Calculated properties

Q: What does rVV10 give for chalcopyrite AgGaS2 in I-42d (remark: without LO-TO splitting)?
A: The ω_max(Γ) is 333 1/cm.
In experiments on it, the highest zone-centre phonon is 368.3 cm⁻¹ (E(TO) mode).

Q: What does rev-vdW-DF2 give for rock salt LaS (remark: without LO-TO splitting)?
A: The ω_max(Γ) is 264 1/cm.

Q: What does PET-MAD, harmonic, on a structure that the potential relaxed and DFT didn't give for CsCl-type CsBr (remark: without LO-TO splitting)?
A: The ω_max(Γ) is 71 1/cm.
In the lab, it shows a highest zone-centre phonon of 76.39 cm⁻¹ (measured phonon dispersion).

Task: estimate the PBEsol result for rock salt NaI (remark: without LO-TO splitting).
Answer: ω_max(Γ) 118 1/cm
In the lab, NaI (Fm-3m) shows a highest zone-centre phonon of 115 cm⁻¹ (film, far-infrared transmission).

Q: What does r²SCAN, harmonic give for rock salt TiN in Fm3̄m (remark: without LO-TO splitting)?
A: The ω_max(Γ) is 522 1/cm.

Q: What does revPBE give for SiP2O7 in Pa-3 (remark: without LO-TO splitting)?
A: The ω_max(Γ) is 1291 1/cm.
In experiments on SiP2O7 (Pa-3), the highest zone-centre phonon is 1234 cm⁻¹ (cubic, polycrystal, Ag mode, Raman spectroscopy).

Task: estimate the PBE+D3 result for hetaerolite (ZnMn₂O₄) (remark: without LO-TO splitting).
Answer: ω_max(Γ) 649 1/cm
As measured, ZnMn2O4 (I41/amd) has a highest zone-centre phonon of 679 cm⁻¹ (tetragonal spinel, ceramic, 300 K, micro-Raman scattering).

Q: What does PBE+U give for monoclinic MnWO₄ in P2/c (remark: without LO-TO splitting)?
A: The ω_max(Γ) is 850 1/cm.
Experimentally, MnWO4 (P2/c) has a highest zone-centre phonon of 885 cm⁻¹ (wolframite, 298 K, highest Raman-active mode, Ag; infrared modes not listed, Raman spectroscopy).

Q: What does HSEsol give for delafossite CuGaO2 in R-3m (remark: without LO-TO splitting)?
A: The ω_max(Γ) is 750 1/cm.
Experimentally, it has a highest zone-centre phonon of 729 cm⁻¹ (rhombohedral delafossite, Raman spectroscopy).

Q: What does LDA give for B2 TlBr (remark: without LO-TO splitting)?
A: The ω_max(Γ) is 47 1/cm.
Experiment gives it a zone-centre TO phonon of 43 cm⁻¹ (table mostly at 300 K).

Task: estimate the PBE0 result for Be in P63/mmc (remark: without LO-TO splitting).
Answer: ω_max(Γ) 715 1/cm

Task: estimate the PET-MAD, harmonic, on a structure that the potential relaxed and DFT didn't result for cassiterite (SnO₂) (remark: without LO-TO splitting).
Answer: ω_max(Γ) 759 1/cm
As measured, it has a highest zone-centre phonon of 781 cm⁻¹ (Raman).

Task: estimate the HSE06+D3 result for CuCrO2 in R-3m (remark: without LO-TO splitting).
Answer: ω_max(Γ) 735 1/cm
As measured, CuCrO2 (R-3m) has a highest zone-centre phonon of 702.7 cm⁻¹ (3-layer polytype, powder, Raman).

Task: estimate the MS2 result for Bi2MnTe4 in R-3m (remark: without LO-TO splitting).
Answer: ω_max(Γ) 153 1/cm

Q: What does HSEsol give for perovskite YTiO₃ (remark: without LO-TO splitting)?
A: The ω_max(Γ) is 685 1/cm.
When YTiO3 (Pnma) is measured, the highest zone-centre phonon is 650 cm⁻¹ (single crystal, 80 K, polarized Raman scattering).

Q: What does vdW-DF3-opt2 give for tetragonal TbPO₄ (remark: without LO-TO splitting)?
A: The ω_max(Γ) is 1025 1/cm.
Experiment gives it a highest zone-centre phonon of 1049 cm⁻¹ (zircon, single crystal, 298 K, highest Raman-active mode, B1g internal; 11 of 12 expected Raman modes observed, polarized Raman).

Q: What does PBEsol give for zinc blende GaSb (remark: without LO-TO splitting)?
A: The ω_max(Γ) is 220 1/cm.
In experiments on it, the highest zone-centre phonon is 225.6 cm⁻¹ (zinc blende, Raman scattering).

Task: estimate the r²SCAN0 result for cubic BaZrO₃ (remark: without LO-TO splitting).
Answer: ω_max(Γ) 511 1/cm
Experimentally, it has a highest zone-centre phonon of 516 cm⁻¹ (cubic perovskite, single crystal, infrared reflectivity with Kramers-Kronig analysis).

Q: What does PET-OMAD, harmonic, on a structure that the potential relaxed and DFT didn't give for zinc blende GaAs in F4̄3m (remark: without LO-TO splitting)?
A: The ω_max(Γ) is 255 1/cm.
Experimentally, it has a highest zone-centre phonon of 267.5 cm⁻¹ (zone-centre TO phonon).

Task: estimate the PET-OMat, harmonic, on a structure that the potential relaxed and DFT didn't result for rock-salt BaO in Fm-3m (remark: without LO-TO splitting).
Answer: ω_max(Γ) 96 1/cm
In the lab, it shows a highest zone-centre phonon of 146 cm⁻¹ (infrared TO mode).

Q: What does PET-OMat, harmonic, on a structure that the potential relaxed and DFT didn't give for niningerite (MgS) (remark: without LO-TO splitting)?
A: The ω_max(Γ) is 231 1/cm.
Experiment gives it a highest zone-centre phonon of 240 cm⁻¹ (infrared spectroscopy).

Task: estimate the HSEsol result for rutile MnF₂ in P4₂/mnm (remark: without LO-TO splitting).
Answer: ω_max(Γ) 486 1/cm
When MnF2 (P42/mnm) is measured, the highest zone-centre phonon is 476 cm⁻¹ (rutile, single crystal, 298 K, B2g, highest Raman-active mode; infrared modes not listed, Raman scattering).

Task: estimate the BEEF-vdW result for Cs2SnI6 in Fm-3m (remark: without LO-TO splitting).
Answer: ω_max(Γ) 144 1/cm

Task: estimate the revPBE+D3 result for YbTe in Fm-3m (remark: without LO-TO splitting).
Answer: ω_max(Γ) 131 1/cm
When it is measured, the zone-centre TO phonon is 98 cm⁻¹ (IR).